With GFN1-xTB (tight binding), we obtain for AlB3N4 (space group Pmm2, no. 25) (3 GPa) a cell volume per atom of 9.5 Å³ per atom. Calculations on a 2D form of SbInSe2Te (using the SbGaSe2Te cell parameters) with DFT (PBE) yield a computed band gap of 0.49 eV. Experiment gives unstrained MnPS3 (C2/m) an ordered moment of 4.43 μB (for Mn, by neutron diffraction). With DFT (r2SCAN), we obtain for manganese phosphorus trisulfide (MnPS3) (space group C2/m, no. 12) (-1% equibiaxial strain in (001)) a largest on-site spin moment of 4.238 Bohr magnetons. With GLLB-SC, we obtain for SnSi5Ge6 (space group P-4m2) a directional harmonic mean hole mass ⟨1/m_h*⟩⁻¹ of 0.126 m_e. In the lab, Si0.5Ge0.5 (alloy, amorphous) shows an optical gap of 1.45 eV (film, hydrogenated a-Si,Ge:H, about 50 at.% Ge, glow discharge, Tauc plot). Calculations on SiGe (space group Iba2, no. 45) (+3.6% equibiaxial strain in (001)) with GFN1-xTB (tight binding) yield a computed band gap of 0.00 eV. Calculations on SnPtS4 (tin platinum sulfide) (space group Imma, no. 74) with DFT (PBEsol) yield a d_max from Sn to its first coordination shell of 2.574 Å. Calculations on a 2D form of WMoS4 (tungsten molybdenum sulfide) (uniaxial strain ε_yy = -1.5%, y in-plane and ⊥ shortest lattice vector) with revPBE+SOC yield a VBM depth below vacuum of 5.59 eV. With DFT (PBE), we obtain for ScYSi2O7 (space group C2, no. 5) (-1% equibiaxial strain in (001)) a cell volume per atom of 12.4 Å³ per atom.